Calculations on orthorhombic GeRhTe (#61) with DFT (PBEsol) yield a volume of 19.4 Å³ per atom.
With r2SCAN meta-GGA, we obtain for orthorhombic NiSiZr (#44) a volume of 15.0 Å³ per atom.
With PET-OMAD-S (machine-learned potential), we obtain for cubic CHf₂Rh₆ (#225) a volume of 13.8 Å³ per atom.
With SevenNet-l3i5 (machine-learned potential), we obtain for tetragonal NbPd₂ (#139) a volume of 16.3 Å³ per atom.
Experiment gives Lu2Si2O7 (P43212) a volume of 11.70 Å³/atom (293 K, diffraction). With DFT (PBEsol), we obtain for Lu2Si2O7 (P43212) a volume of 11.6 Å³ per atom.
Calculations on Cu4MnTe2Se2 (C2) with PET-OMat-S (machine-learned potential) yield a volume of 21.6 Å³ per atom.
Calculations on tetragonal IrRh₂Ta₃ (#123) with PET-MAD-S 1.6 (machine-learned potential) yield a volume of 15.7 Å³ per atom.
Calculations on tetragonal CdSiTe₄Tl₂ (#121) with PET-OMat-S (machine-learned potential) yield a volume of 33.4 Å³ per atom.
With SevenNet-0 (machine-learned potential), we obtain for monoclinic GeS₅Sc₆ (#12) a volume of 18.4 Å³ per atom.
Calculations on hexagonal Hf₆P₂Pt (#189) with r2SCAN meta-GGA yield a volume of 18.6 Å³ per atom.
As measured, Cl6Rb2Zr (Fm-3m) has a volume of 29.29 Å³/atom (diffraction). With DFT (PBEsol), we obtain for vacancy-ordered double perovskite Cl₆Rb₂Zr (#225) a volume of 28.6 Å³ per atom.
With PET-MAD-S 1.6 (machine-learned potential), we obtain for orthorhombic Mo₂RuV₃ (#65) a volume of 14.0 Å³ per atom.
Calculations on orthorhombic FeGaIn (#63) with PET-OMat-S (machine-learned potential) yield a volume of 17.8 Å³ per atom.
With MACE-MPA-0 (machine-learned potential), we obtain for orthorhombic Ga₂Ir₂NiSiTi₃ (#38) a volume of 14.4 Å³ per atom.
With SG4, we obtain for cubic ordered Ti₃Te₀.₅Se₀.₅ (#200) a volume of 16.1 Å³ per atom.
Calculations on rhombohedral ordered In₀.₅Ga₀.₅AlS₃ (#146) with DFT (PBEsol) yield a volume of 18.5 Å³ per atom.
As measured, CePt (Cmcm) has a volume of 23.78 Å³/atom (diffraction). Calculations on orthorhombic CePt (#63) with PET-OMat-S (machine-learned potential) yield a volume of 23.6 Å³ per atom.
Calculations on orthorhombic PS₄Sc₅ (#71) with MACE-MPA-0 (machine-learned potential) yield a volume of 17.8 Å³ per atom.
With DFT (PBEsol), we obtain for monoclinic RuTa₄ (#12) a volume of 16.6 Å³ per atom.
With r2SCAN meta-GGA, we obtain for VRu3 (Cmcm) a volume of 13.4 Å³ per atom.
With PET-OMat-S (machine-learned potential), we obtain for rhombohedral ordered In₀.₄Ga₀.₆P₀.₂Sb₀.₈ (#160) a volume of 30.7 Å³ per atom.
Calculations on K2HfH6 (P-62m) with DFT (PBEsol) yield a volume of 12.2 Å³ per atom.
Calculations on orthorhombic CoCuFeSn₂ (#51) with PET-OMat-S (machine-learned potential) yield a volume of 15.7 Å³ per atom.
Calculations on Hf3Ti5Zn2 (Amm2) with r2SCAN meta-GGA yield a volume of 18.2 Å³ per atom.